First-principles data

Experimentally, BaAg2SiS4 (I-42m) has a band gap of 2.32 eV (powder, diffuse reflectance). Calculations on BaAg2SiS4 in I222 with HSE06 hybrid DFT yield a calculated band gap of 1.96 eV. Calculations on Zn4Te3Se in P-43m with HSE06 hybrid DFT yield a calculated band gap of 2.09 eV. With HSE06 hybrid DFT, we obtain for YSbSe3 in R3m a calculated band gap of 1.14 eV. In the lab, ZrS2 (P-3m1) shows a band gap of 1.7 eV. With HSE06 hybrid DFT, we obtain for 1T-ZrS2 in P-3m1 a calculated band gap of 1.56 eV. With HSE06 hybrid DFT, we obtain for Mg6SeS5 in C2/m a calculated band gap of 3.56 eV. Calculations on the titanium niobium aluminum carbide Ti3NbAl2C2 in P3m1 with DFT-LDA yield a calculated band gap of 0.00 eV. Measurements on ZnP2 (P21/c) find a band gap of 1.6 eV (beta, monoclinic, exciton optical spectroscopy). With HSE06 hybrid DFT, we obtain for beta-ZnP2 in P21/c a calculated band gap of 1.44 eV. With r2SCAN meta-GGA, we obtain for double perovskite Ba2GdNbO6 in I4/m a calculated band gap of 3.41 eV. With DD-r2SCANH with spin-orbit coupling, we obtain for the magnesium zinc telluride MgZnTe2 in P-4m2 a calculated band gap of 2.72 eV. Calculations on FeRh5Al4 in P4/mmm with r2SCAN meta-GGA yield a calculated band gap of 0.00 eV. With HSE06 hybrid DFT, we obtain for the dysprosium tin oxide Dy2Sn2O7 in Fd-3m (remark: 4f levels left out) a calculated band gap of 4.54 eV. With r2SCAN meta-GGA, we obtain for the lithium uranium niobium oxide LiUNbO6 in P21/c a calculated band gap of 2.26 eV. With HSE06 hybrid DFT, we obtain for CaZnSi2P4 in I-4 a calculated band gap of 1.84 eV. Calculations on K2Mg3SnP4 in C222 with HSE06 hybrid DFT yield a calculated band gap of 1.82 eV. With HSE06 hybrid DFT, we obtain for the bismuth rhodium selenide BiRhSe in P213 a calculated band gap of 0.71 eV. Calculations on the silver magnesium bromide Ag2MgBr4 in I-42m with G0W0 with spin-orbit coupling yield a calculated band gap of 4.24 eV. Measurements on As4Se4 (amorphous) find an optical gap of 1.55 eV (298 K, glass; edge at 15% transmission, 0.178 cm thick (absorption about 8 cm-1), optical transmission). With HSE06 hybrid DFT, we obtain for As4Se4 in P21/c a calculated band gap of 1.79 eV. Experiment gives FeSi (P213) a band gap of 0.06 eV (ε, B20). With HSE06 hybrid DFT, we obtain for naquite (FeSi) a calculated band gap of 0.00 eV. With HSE06 with spin-orbit coupling, we obtain for telluronevskite (Bi3TeSe2) a calculated band gap of 0.00 eV. With HSE06 hybrid DFT, we obtain for TlCe2O2 in I4/mmm a calculated band gap of 0.00 eV. Calculations on CCl2F2 in Fdd2 with HSE06 hybrid DFT yield a calculated band gap of 7.27 eV. Experiment gives Ag2CdSiS4 (Pmn21) a band gap of 2.56 eV (powder, diffuse reflectance). Calculations on Ag2CdSiS4 in Pmn21 with DD-RSH-CAM with spin-orbit coupling yield a calculated band gap of 2.75 eV. With HSE06 hybrid DFT, we obtain for Ag16InAl7B8O32 in I-4 a calculated band gap of 1.95 eV. With r2SCAN meta-GGA, we obtain for Hf5Zn3 intermetallic in P4/mmm a calculated band gap of 0.00 eV.